Simulation summary

1. half-Heusler sodium zinc antimonide (space group #216): r²SCAN+D3(BJ) cell volume per atom 22.5 A^3/atom; vs experimental value: NaZnSb (P4/nmm): volume 24.61 Å³/atom (diffraction)
2. tetragonal B2AsN (space group #115), pressurized to 8 GPa: r²SCAN+D4 cell volume per atom 9.2 A^3/atom